Computed values

* F6Li8S (R-3): PBEsol+D3(BJ) calculated E_gap 4.9 eV
* monoclinic cobalt monogermanide: HSE12s calculated E_gap 0.0 eV [lab value: CoGe (P213): band gap 0 eV (metallic, no gap)]